Simulation summary

Compound, Space group, Case, Method, Remark, Result, expt.
CaAuP, P63/mmc, -, rMS-RPBEl, -, volume 21.4 Å³ per atom, volume 20.47 Å³/atom (diffraction)
FrK2F3, #164, "ε = +2.4% along [0001], all other strain components zero", DD-RSH-CAM, doubtful: the differences between the cells may be largely numerical noise or rounding, computed smallest direct gap 10.97 eV, -
TaNb2Pd6Al3, #65, -, OFR2, -, formation energy -0.60 eV per atom, -
YHI2, P63/mmc, -, rVV10+SOC, -, hole mass (harmonic mean over directions) 1.226 m_e, -